Calculated properties

Calculations on Si8C5Ge3 (Pm) (at 10 GPa) with DFT (PBEsol) yield a cell volume per atom of 12.6 Å³/atom.
Calculations on HgCd₃Te₄ (Pm, #6) (-1.5% uniaxial strain along [010]) with DFT (PBE) yield a cell volume per atom of 35.9 Å³/atom.
With MACE-MPA-0 (machine-learned potential), we obtain for Ruddlesden-Popper barium orthostannate (I4/mmm, #139) (-3% biaxial strain in the (110) plane) a cell volume per atom of 16.4 Å³/atom. When unstrained Ba2SnO4 (I4/mmm) is measured, the volume is 16.17 Å³/atom (diffraction).
Calculations on GeSi₂ (P3m1, #156) with DFT (PBEsol) yield a cell volume per atom of 20.8 Å³/atom.
Calculations on TbMnSi (Pnma) with DFT (PBE) yield a cell volume per atom of 18.6 Å³/atom. As measured, it has a volume of 18.98 Å³/atom (diffraction).
With MACE-MPA-0 (machine-learned potential), we obtain for rock salt germanium monoselenide (Fm3̄m, #225) (at 1 GPa) a cell volume per atom of 22.3 Å³/atom. Measurements on GeSe (Pnma) at ambient pressure find a volume of 22.91 Å³/atom (diffraction).
Calculations on CuPt-ordered In₂PAs (R3m, #160) with r2SCAN meta-GGA yield a cell volume per atom of 27.1 Å³/atom.
With PET-MAD-S 1.6 (machine-learned potential), we obtain for AlCu₂Ag₂ (R3m, #160) (+3.6% uniaxial strain along [0001]) a cell volume per atom of 15.0 Å³/atom.